Calculated properties

* h-HfRuP: RPBE (remark: not checked against measurements; the phonons aren't converged; the lattice has imaginary phonons at 295 K in one or more functionals) λep 2.09, λtr along the a axis 2.37, transport electron-phonon coupling strength λtr for current along c 2.05, logarithmic mean phonon energy, ω_log 8.91 meV
* Sc₂RuIn (P4/mmm, No. 123): DFT (r2SCAN) (remark: not checked against measurements) λep 0.207, λtr along the a axis 0.231, transport electron-phonon coupling strength λtr for current along c 0.221, logarithmic mean phonon energy, ω_log 15.9 meV
* Nb₂SnC MAX phase: DFT (r2SCAN) (remark: not checked against measurements) λep 0.468, λtr along the a axis 0.498, transport electron-phonon coupling strength λtr for current along c 0.528, logarithmic mean phonon energy, ω_log 22.8 meV
* Fe2P-type Pd₂Si: r2SCAN+SOC (remark: not checked against measurements; the phonons aren't converged) λep 0.366, λtr along the a axis 0.394, transport electron-phonon coupling strength λtr for current along c 0.435, logarithmic mean phonon energy, ω_log 9.03 meV
* hexagonal WC: DFT (r2SCAN) (remark: not checked against measurements) λep 0.157, λtr along the a axis 0.167, transport electron-phonon coupling strength λtr for current along c 0.158, logarithmic mean phonon energy, ω_log 42.7 meV
* ScRuSi (Pnma, No. 62): DFT-PBEsol (remark: not checked against measurements) λep 0.589, λtr along the a axis 0.600, transport electron-phonon coupling constant λtr along b 0.609, transport electron-phonon coupling strength λtr for current along c 0.609, logarithmic mean phonon energy, ω_log 18.6 meV
* Heusler Cu2ZrAl (Fm-3m): RPBE (remark: not checked against measurements) λep 0.363, λtr 0.419, logarithmic mean phonon energy, ω_log 12.1 meV
* W₂CoB₂ (Immm, No. 71): RPBE (remark: not checked against measurements) λep 0.320, λtr along the a axis 0.356, transport electron-phonon coupling constant λtr along b 0.381, transport electron-phonon coupling strength λtr for current along c 0.371, logarithmic mean phonon energy, ω_log 27.7 meV
* hcp Os: r2SCAN+SOC (remark: not checked against measurements) λep 0.433, λtr along the a axis 0.510, transport electron-phonon coupling strength λtr for current along c 0.472, logarithmic mean phonon energy, ω_log 19.8 meV; vs experimental value: electron–phonon coupling constant 0.382 (by McMillan's formula, from measured Tc and Debye temperature, Coulomb pseudopotential 0.122, McMillan equation)
* ReBe₂ (P6₃/mmc, No. 194): RPBE (remark: not checked against measurements) λep 0.478, λtr along the a axis 0.474, transport electron-phonon coupling strength λtr for current along c 0.482, logarithmic mean phonon energy, ω_log 23.8 meV
* CrB-type NbB (Cmcm): DFT (r2SCAN) (remark: not checked against measurements) λep 0.251, λtr along the a axis 0.244, transport electron-phonon coupling constant λtr along b 0.253, transport electron-phonon coupling strength λtr for current along c 0.245, logarithmic mean phonon energy, ω_log 35.0 meV
* LuOs2 (P63/mmc): DFT (r2SCAN) (remark: not checked against measurements) λep 1.22, λtr along the a axis 1.19, transport electron-phonon coupling strength λtr for current along c 1.17, logarithmic mean phonon energy, ω_log 11.3 meV; vs experimental value: electron–phonon coupling constant 0.59 (hexagonal Laves C14, MgZn2-type, by McMillan's formula, heat capacity with McMillan inversion)
* epsilon-Au₃In, axes labelled so that a is shorter than b: DFT-PBEsol (remark: not checked against measurements) λep 0.472, λtr along the a axis 0.492, transport electron-phonon coupling constant λtr along b 0.541, transport electron-phonon coupling strength λtr for current along c 0.492, logarithmic mean phonon energy, ω_log 6.62 meV
* LiRhGa₂ (Fm-3m, No. 225): r2SCAN+SOC (remark: not checked against measurements) λep 0.787, λtr 0.832, logarithmic mean phonon energy, ω_log 10.1 meV; vs experimental value: electron–phonon coupling constant 0.52 (polycrystal, by McMillan's formula, inverted McMillan formula from Tc and the Debye temperature)
* LuRh₃B₂ (P6/mmm, No. 191): RPBE (remark: not checked against measurements) λep 0.825, λtr along the a axis 0.697, transport electron-phonon coupling strength λtr for current along c 0.997, logarithmic mean phonon energy, ω_log 11.1 meV
* L12 ZrIr₃ (Pm-3m, No. 221): DFT (r2SCAN) (remark: not checked against measurements) λep 0.320, λtr 0.323, logarithmic mean phonon energy, ω_log 16.9 meV
* Ni₂B (I4/mcm, No. 140): DFT-PBEsol (remark: not checked against measurements) λep 0.198, λtr along the a axis 0.199, transport electron-phonon coupling strength λtr for current along c 0.190, logarithmic mean phonon energy, ω_log 28.2 meV
* Ti₃SiC₂ (P6₃/mmc, No. 194): RPBE (remark: not checked against measurements) λep 0.320, λtr along the a axis 0.358, transport electron-phonon coupling strength λtr for current along c 0.368, logarithmic mean phonon energy, ω_log 29.8 meV
* D022 TaPd₃: RPBE (remark: not checked against measurements) λep 0.181, λtr along the a axis 0.185, transport electron-phonon coupling strength λtr for current along c 0.183, logarithmic mean phonon energy, ω_log 14.3 meV
* half-Heusler MgAuSn: r2SCAN+SOC (remark: not checked against measurements) λep 0.321, λtr 0.302, logarithmic mean phonon energy, ω_log 12.3 meV
* CsCl-type TiRe: r2SCAN+SOC (remark: not checked against measurements) λep 0.333, λtr 0.336, logarithmic mean phonon energy, ω_log 19.8 meV
* L12 ScRh₃: DFT-PBEsol (remark: not checked against measurements) λep 0.425, λtr 0.456, logarithmic mean phonon energy, ω_log 17.9 meV